Compound, Symmetry, Case, Method, Result, expt.
RuNi2Al3, P-3m1, -0.75% biaxial strain in the (11-20) plane, r2SCAN meta-GGA, lattice parameter a 4.089 Å; unit-cell parameter c 5.014 Å; mass density 6.804 g/cc; mean distance to the closest neighbouring atom 2.483 Å; shortest Ni nearest-neighbour distance 2.470 Å; maximum distance from Ni to its first-shell neighbors 2.526 Å, -
Fe2CoCuB4, Imm2, -1.6% uniaxial strain along [100], DFT (PBEsol), lattice parameter a 2.852 Å; b lattice parameter 2.995 Å; unit-cell parameter c 14.64 Å; mass density 7.368 g/cc; mean distance to the closest neighbouring atom 1.941 Å; shortest Fe nearest-neighbour distance 2.002 Å, -
La₃O₄At, "P4/mmm, No. 123", -, HSE06 hybrid DFT, lattice parameter a 4.146 Å; unit-cell parameter c 9.973 Å; mass density 6.690 g/cc; mean distance to the closest neighbouring atom 2.525 Å, -
pyrite-type PbO2, Pa-3, -, r2SCAN meta-GGA, lattice parameter a 5.377 Å; mass density 10.22 g/cc; mean distance to the closest neighbouring atom 2.196 Å; shortest Pb nearest-neighbour distance 2.196 Å; maximum distance from Pb to its first-shell neighbors 2.196 Å, "PbO2 (plattnerite, P42/mnm): density 9.42 g/cm³ (natural mineral)"
MgZnSe₂, "P6̄m2, No. 187", +2% axial strain in the [0001] direction, DFT (PBEsol), lattice parameter a 4.335 Å; unit-cell parameter c 5.760 Å; mass density 4.387 g/cc; mean distance to the closest neighbouring atom 2.503 Å; shortest Mg nearest-neighbour distance 2.503 Å; maximum distance from Mg to its first-shell neighbors 2.880 Å, -
ZrSnTe₄, "Cmc2₁, No. 36", -, HSE06+D3, lattice parameter a 4.056 Å; b lattice parameter 16.63 Å; unit-cell parameter c 11.36 Å; mass density 6.245 g/cc; mean distance to the closest neighbouring atom 2.815 Å; shortest Te nearest-neighbour distance 2.715 Å, -
CCl₃F₃Si, "C2/m, No. 12", under 1.5 GPa pressure, HSE06+D3, lattice parameter a 11.44 Å; b lattice parameter 8.931 Å; unit-cell parameter c 5.967 Å; mass density 2.219 g/cc; mean distance to the closest neighbouring atom 1.664 Å; shortest Cl nearest-neighbour distance 2.000 Å, "CCl3F3Si (C2/m): a = 11.644, b = 9.383, c = 6.227 Å (single crystal, single-crystal X-ray diffraction, on the paper's own axes)"
Y2Pd5PtSi, Cm, -, r2SCAN meta-GGA, lattice parameter a 9.836 Å; b lattice parameter 5.687 Å; unit-cell parameter c 6.506 Å; mass density 9.824 g/cc; mean distance to the closest neighbouring atom 2.493 Å; β angle of the conventional unit cell 119.9 deg, -